Simulation summary

r2SCANh predicts that As16Be7PbSn8 (I-4) has a magnetization M of 0.00 Bohr magnetons per atom. DFT (r2SCAN) predicts that Fe3Ni2 (I4/mmm) has a magnetization M of 1.97 Bohr magnetons per atom. Experimentally, Fe0.6Ni0.4 (alloy, Fm-3m) has a saturation moment per atom of 1.78 μB (magnetisation). DFT (r2SCAN) predicts that As2Rh4Sr (P4_2/mnm) has a magnetization M of 0.00 Bohr magnetons per atom. r2SCAN+rVV10 gives CuRbTe3Zr (P2_1/m) a magnetization M of 0.00 Bohr magnetons per atom. DFT (r2SCAN) predicts that FeGe3Mn2 (Cmmm) has a magnetization M of 1.03 Bohr magnetons per atom. r2SCAN+rVV10 gives SeSiTh (I4/mmm) a magnetization M of 0.00 Bohr magnetons per atom. r2SCAN+rVV10 gives Mg2HgCdS4 (I-4) a magnetization M of 0.00 Bohr magnetons per atom. DFT (r2SCAN) gives Ca7MnO32Sr24 (R3m) (remark: the magnetic order is undecided) a magnetization M of 0.08 Bohr magnetons per atom. r2SCAN+rVV10 gives AuIn3P2Te2 (P-4m2) a magnetization M of 0.00 Bohr magnetons per atom. DFT (r2SCAN) predicts that MnN32Nb31 (Pm-3m) has a magnetization M of 0.00 Bohr magnetons per atom. r2SCAN+U gives Cs3Cu4HgO32S8 (P1) (remark: the magnetic order is undecided) a magnetization M of 0.15 Bohr magnetons per atom. DFT (r2SCAN) gives Y11CrF36 (P1) (remark: the magnetic order is undecided) a magnetization M of 0.06 Bohr magnetons per atom. DFT (r2SCAN) predicts that AlGeSe3 (P-31m) has a magnetization M of 0.00 Bohr magnetons per atom. r2SCAN+rVV10 gives BaLiSb (P6_3/mmc) a magnetization M of 0.00 Bohr magnetons per atom. vdW-DF3-opt2 gives CsSbCl4 (C2/m) a magnetization M of 0.00 Bohr magnetons per atom. r2SCAN0 predicts that Ba15Hf16LuO48 (Cm) has a magnetization M of 0.00 Bohr magnetons per atom.